First-principles data

Ta3V14S32 in P-3m1
functional: DFT (r2SCAN)
calculated energy band gap: 0.00 eV

AlCaCsTe₃ in Cmcm, #63
functional: hybrid DFT (HSE06)
calculated energy band gap: 2.01 eV

Nb₂TaRbO₈ in Cmmm, #65
functional: hybrid DFT (HSE06)
calculated energy band gap: 2.95 eV

barium dititanate (BaTi₂O₅) in C2, #5
functional: hybrid DFT (HSE06)
calculated energy band gap: 3.68 eV
experiment: optical gap 3.4 eV (roughly, at an unstated temperature, from the optical absorption edge, on a single crystal)

VMnCa₂O₆ in P2₁/c, #14
functional: hybrid DFT (HSE06)
calculated energy band gap: 1.46 eV

H3P7O9 in P1, no spin
functional: DFT (r2SCAN)
calculated energy band gap: 4.21 eV

Ta₁₆Al₇FeO₄₈ in Cmmm, #65
functional: DFT (r2SCAN)
calculated energy band gap: 0.17 eV

tetragonal barium molybdate
functional: hybrid DFT (HSE06)
calculated energy band gap: 5.59 eV
experiment: band gap 4.43 eV (Urbach fit of absorption edge)

Rh₂KGeAs in Cmcm, #63
functional: DFT (r2SCAN)
calculated energy band gap: 0.00 eV

AuTi₄Hf₂C₄Cl₃ in C2/m, #12
functional: DFT-PBEsol
calculated energy band gap: 0.00 eV

TaBa₂P₃ in Cmcm, #63
functional: hybrid DFT (HSE06)
calculated energy band gap: 0.30 eV

InSbO₂F₄ in C2/m, #12
functional: r²SCAN+rVV10
calculated energy band gap: 2.67 eV